Computed values

As measured, C20H18 (C2) has a volume of 9.16 Å³/atom (130 K, diffraction). According to PET-MAD-S 1.6+D3(BJ) (machine-learned potential), C$_{20}$H$_{18}$ (C2) has a volume of 8.8 Å³ per atom.

According to RPA@PBEsol, Fe$_{2}$MnNi (Fm-3m) (remark: doubtful: it includes the strain energy of another functional's geometry) has a formation energy of 0.09 eV per atom.

At the PBEsol level, Sn3Si2GeN8 (Cm) (at 10 GPa) shows a volume of 10.5 Å³ per atom.

At the r2SCAN level, O$_{10}$Sr$_{4}$Zr$_{3}$ (I4/mmm) shows a formation energy of -3.53 eV per atom.